{"formula": "LiNbPt2", "sg": "P4/mmm", "xc": "PET-OMAD-S (machine-learned potential)", "elastic tensor component C44 [GPa]": 97.99, "polycrystalline Poisson's ratio ν (Hill average)": 0.286, "speed of sound (longitudinal, polycrystalline) [km s⁻¹]": 3.838, "shear sound speed (polycrystalline) [km s⁻¹]": 2.102, "θD^el [K]": 287.4}
{"formula": "Ni2CoHf3Si3", "sg": "P3m1", "xc": "MACE-MPA-0 (machine-learned potential)", "elastic tensor component C44 [GPa]": 56.60, "polycrystalline Poisson's ratio ν (Hill average)": 0.377, "speed of sound (longitudinal, polycrystalline) [km s⁻¹]": 4.408, "shear sound speed (polycrystalline) [km s⁻¹]": 1.960, "θD^el [K]": 259.9}
{"formula": "Ti2SiWC4", "sg": "P3m1", "xc": "MACE-MPA-0 (machine-learned potential)", "elastic tensor component C44 [GPa]": 48.49, "polycrystalline Poisson's ratio ν (Hill average)": 0.345, "speed of sound (longitudinal, polycrystalline) [km s⁻¹]": 6.180, "shear sound speed (polycrystalline) [km s⁻¹]": 3.004, "θD^el [K]": 434.8}
{"formula": "GaFeMnMo", "sg": "F-43m", "xc": "DFT (r2SCAN)", "elastic tensor component C44 [GPa]": 138.2, "polycrystalline Poisson's ratio ν (Hill average)": 0.286, "speed of sound (longitudinal, polycrystalline) [km s⁻¹]": 6.755, "shear sound speed (polycrystalline) [km s⁻¹]": 3.699, "θD^el [K]": 530.0}
{"formula": "NiMnS2O8", "sg": "P-3m1", "xc": "HSE12s", "elastic tensor component C44 [GPa]": 35.98, "largest on-site spin moment [Bohr magnetons]": 4.644, "polycrystalline Poisson's ratio ν (Hill average)": 0.312, "speed of sound (longitudinal, polycrystalline) [km s⁻¹]": 6.614, "shear sound speed (polycrystalline) [km s⁻¹]": 3.456, "θD^el [K]": 510.3}
{"formula": "InSiP", "sg": "R3m", "xc": "PET-OMat-S (machine-learned potential)", "elastic tensor component C44 [GPa]": 33.31, "polycrystalline Poisson's ratio ν (Hill average)": 0.258, "Vickers hardness (empirical model) [GPa]": 5.645, "speed of sound (longitudinal, polycrystalline) [km s⁻¹]": 5.377, "shear sound speed (polycrystalline) [km s⁻¹]": 3.070, "θD^el [K]": 350.9}
{"formula": "Au2BaGe", "sg": "P6_3/mmc", "xc": "SevenNet-l3i5 (machine-learned potential)", "elastic tensor component C44 [GPa]": 13.27, "polycrystalline Poisson's ratio ν (Hill average)": 0.386, "speed of sound (longitudinal, polycrystalline) [km s⁻¹]": 2.802, "shear sound speed (polycrystalline) [km s⁻¹]": 1.208, "θD^el [K]": 136.1}
{"formula": "HfMgF6", "sg": "P-31c", "xc": "SevenNet-0 (machine-learned potential)", "elastic tensor component C44 [GPa]": 44.81, "polycrystalline Poisson's ratio ν (Hill average)": 0.112, "speed of sound (longitudinal, polycrystalline) [km s⁻¹]": 4.097, "shear sound speed (polycrystalline) [km s⁻¹]": 2.708, "θD^el [K]": 362.4}
{"formula": "Cr8Nb", "sg": "I4/mmm", "xc": "PET-OMat-S (machine-learned potential)", "elastic tensor component C44 [GPa]": 79.94, "polycrystalline Poisson's ratio ν (Hill average)": 0.293, "speed of sound (longitudinal, polycrystalline) [km s⁻¹]": 6.668, "shear sound speed (polycrystalline) [km s⁻¹]": 3.606, "θD^el [K]": 518.4}
{"formula": "Fe4CoAl5", "sg": "P4/mmm", "xc": "EAM (force field)", "elastic tensor component C44 [GPa]": 66.11, "polycrystalline Poisson's ratio ν (Hill average)": 0.309, "speed of sound (longitudinal, polycrystalline) [km s⁻¹]": 5.210, "shear sound speed (polycrystalline) [km s⁻¹]": 2.737, "θD^el [K]": 384.4}
{"formula": "Cd3HgZnS5", "sg": "R3m", "xc": "SevenNet-0 (machine-learned potential)", "elastic tensor component C44 [GPa]": 12.81, "polycrystalline Poisson's ratio ν (Hill average)": 0.371, "speed of sound (longitudinal, polycrystalline) [km s⁻¹]": 3.861, "shear sound speed (polycrystalline) [km s⁻¹]": 1.747, "θD^el [K]": 200.1}
{"formula": "VW2AlC2", "sg": "P63/mmc", "xc": "PET-OMat-S (machine-learned potential)", "elastic tensor component C44 [GPa]": 128.2, "polycrystalline Poisson's ratio ν (Hill average)": 0.283, "speed of sound (longitudinal, polycrystalline) [km s⁻¹]": 6.095, "shear sound speed (polycrystalline) [km s⁻¹]": 3.354, "θD^el [K]": 487.4}
{"formula": "cubic perovskite cesium lead tribromide", "experimental value": "C44 2.45 GPa (at 420 K, by inelastic neutron scattering, on a single crystal)", "xc": "hybrid DFT (HSE06)", "elastic tensor component C44 [GPa]": 4.61, "polycrystalline Poisson's ratio ν (Hill average)": 0.310, "speed of sound (longitudinal, polycrystalline) [km s⁻¹]": 2.620, "shear sound speed (polycrystalline) [km s⁻¹]": 1.375, "θD^el [K]": 131.3}
{"formula": "CrCsTe2", "sg": "R3m", "xc": "MACE-MPA-0 (machine-learned potential)", "elastic tensor component C44 [GPa]": 18.34, "polycrystalline Poisson's ratio ν (Hill average)": 0.243, "speed of sound (longitudinal, polycrystalline) [km s⁻¹]": 3.236, "shear sound speed (polycrystalline) [km s⁻¹]": 1.885, "θD^el [K]": 192.8}
{"formula": "ZnIrY2", "sg": "P4/mmm", "xc": "SevenNet-l3i5 (machine-learned potential)", "elastic tensor component C44 [GPa]": 26.55, "polycrystalline Poisson's ratio ν (Hill average)": 0.373, "speed of sound (longitudinal, polycrystalline) [km s⁻¹]": 3.710, "shear sound speed (polycrystalline) [km s⁻¹]": 1.671, "θD^el [K]": 201.2}
{"formula": "Co2Fe3Mn2", "sg": "I4mm", "xc": "MEAM (force field)", "elastic tensor component C44 [GPa]": 76.84, "polycrystalline Poisson's ratio ν (Hill average)": 0.355, "speed of sound (longitudinal, polycrystalline) [km s⁻¹]": 5.530, "shear sound speed (polycrystalline) [km s⁻¹]": 2.618, "θD^el [K]": 386.3}
{"formula": "Rh5HfY4", "sg": "P4/mmm", "xc": "PET-OMat-S (machine-learned potential)", "elastic tensor component C44 [GPa]": 39.04, "polycrystalline Poisson's ratio ν (Hill average)": 0.353, "speed of sound (longitudinal, polycrystalline) [km s⁻¹]": 4.359, "shear sound speed (polycrystalline) [km s⁻¹]": 2.080, "θD^el [K]": 258.1}
{"formula": "ordered Ga0.5Al0.5P0.5Sb0.5", "sg": "P3m1", "xc": "DFT-LDA", "elastic tensor component C44 [GPa]": 30.13, "polycrystalline Poisson's ratio ν (Hill average)": 0.268, "Vickers hardness (empirical model) [GPa]": 5.475, "speed of sound (longitudinal, polycrystalline) [km s⁻¹]": 5.139, "shear sound speed (polycrystalline) [km s⁻¹]": 2.891, "θD^el [K]": 332.6}
{"formula": "LiYbAg2P2", "sg": "P-3m1", "xc": "PET-OMat-S (machine-learned potential)", "elastic tensor component C44 [GPa]": 28.65, "polycrystalline Poisson's ratio ν (Hill average)": 0.327, "speed of sound (longitudinal, polycrystalline) [km s⁻¹]": 4.058, "shear sound speed (polycrystalline) [km s⁻¹]": 2.057, "θD^el [K]": 265.2}
{"formula": "AuPd2V", "sg": "R-3m", "xc": "DFT (PBEsol)", "remark": "doubtful: differences from other cells or methods may come from unequal k-meshes, smearings or other settings", "elastic tensor component C44 [GPa]": 50.17}
{"formula": "CuNiLaSi2", "sg": "P4/nmm", "xc": "SevenNet-0 (machine-learned potential)", "elastic tensor component C44 [GPa]": 45.16, "polycrystalline Poisson's ratio ν (Hill average)": 0.358, "speed of sound (longitudinal, polycrystalline) [km s⁻¹]": 5.046, "shear sound speed (polycrystalline) [km s⁻¹]": 2.372, "θD^el [K]": 311.4}
{"formula": "Ir3Pd5", "sg": "P4/mmm", "xc": "SevenNet-l3i5 (machine-learned potential)", "elastic tensor component C44 [GPa]": 86.16, "polycrystalline Poisson's ratio ν (Hill average)": 0.358, "speed of sound (longitudinal, polycrystalline) [km s⁻¹]": 4.514, "shear sound speed (polycrystalline) [km s⁻¹]": 2.123, "θD^el [K]": 288.0}
{"formula": "BaAs", "sg": "P-6m2", "xc": "PET-MAD-S 1.6 (machine-learned potential)", "elastic tensor component C44 [GPa]": 17.23, "polycrystalline Poisson's ratio ν (Hill average)": 0.279, "speed of sound (longitudinal, polycrystalline) [km s⁻¹]": 3.479, "shear sound speed (polycrystalline) [km s⁻¹]": 1.927, "θD^el [K]": 193.5}
{"formula": "Cu6ZrY2", "sg": "P6/mmm", "xc": "PET-OMat-S (machine-learned potential)", "elastic tensor component C44 [GPa]": 20.17, "polycrystalline Poisson's ratio ν (Hill average)": 0.396, "speed of sound (longitudinal, polycrystalline) [km s⁻¹]": 3.948, "shear sound speed (polycrystalline) [km s⁻¹]": 1.638, "θD^el [K]": 213.5}
{"formula": "V4C2SnPb", "sg": "P-6m2", "xc": "hybrid DFT (HSE06)", "elastic tensor component C44 [GPa]": 76.66, "polycrystalline Poisson's ratio ν (Hill average)": 0.280, "speed of sound (longitudinal, polycrystalline) [km s⁻¹]": 5.305, "shear sound speed (polycrystalline) [km s⁻¹]": 2.933, "θD^el [K]": 406.7}
{"formula": "Mn2Sb3", "sg": "R-3c", "xc": "PET-OMat-S (machine-learned potential)", "elastic tensor component C44 [GPa]": 58.11, "polycrystalline Poisson's ratio ν (Hill average)": 0.276, "speed of sound (longitudinal, polycrystalline) [km s⁻¹]": 3.393, "shear sound speed (polycrystalline) [km s⁻¹]": 1.886, "θD^el [K]": 226.7}
{"formula": "AuCu7", "sg": "P-6m2", "xc": "GFN1-xTB (tight binding)", "elastic tensor component C44 [GPa]": 17.78, "polycrystalline Poisson's ratio ν (Hill average)": 0.385, "speed of sound (longitudinal, polycrystalline) [km s⁻¹]": 3.429, "shear sound speed (polycrystalline) [km s⁻¹]": 1.481, "θD^el [K]": 204.0}
{"formula": "In2Al5P3Bi4", "sg": "R3m", "xc": "PET-OMat-S (machine-learned potential)", "elastic tensor component C44 [GPa]": 20.45, "polycrystalline Poisson's ratio ν (Hill average)": 0.293, "speed of sound (longitudinal, polycrystalline) [km s⁻¹]": 3.779, "shear sound speed (polycrystalline) [km s⁻¹]": 2.044, "θD^el [K]": 220.4}
{"formula": "Mg2BO3F", "sg": "R-3c", "xc": "PET-OMat-S (machine-learned potential)", "elastic tensor component C44 [GPa]": 7.03, "polycrystalline Poisson's ratio ν (Hill average)": 0.375}
{"formula": "CoCdO2", "sg": "P4/nmm", "xc": "SevenNet-l3i5 (machine-learned potential)", "remark": "not the ground state", "elastic tensor component C44 [GPa]": 37.84, "polycrystalline Poisson's ratio ν (Hill average)": 0.379, "speed of sound (longitudinal, polycrystalline) [km s⁻¹]": 5.333, "shear sound speed (polycrystalline) [km s⁻¹]": 2.352, "θD^el [K]": 344.2}
{"formula": "ZrHf5Se3", "sg": "R3", "xc": "MACE-MPA-0 (machine-learned potential)", "elastic tensor component C44 [GPa]": 73.99, "polycrystalline Poisson's ratio ν (Hill average)": 0.277, "speed of sound (longitudinal, polycrystalline) [km s⁻¹]": 4.428, "shear sound speed (polycrystalline) [km s⁻¹]": 2.459, "θD^el [K]": 295.8}
{"formula": "InFe2Zr2", "sg": "P4/mbm", "xc": "MACE-MPA-0 (machine-learned potential)", "elastic tensor component C44 [GPa]": 65.47, "polycrystalline Poisson's ratio ν (Hill average)": 0.276, "speed of sound (longitudinal, polycrystalline) [km s⁻¹]": 4.455, "shear sound speed (polycrystalline) [km s⁻¹]": 2.478, "θD^el [K]": 316.9}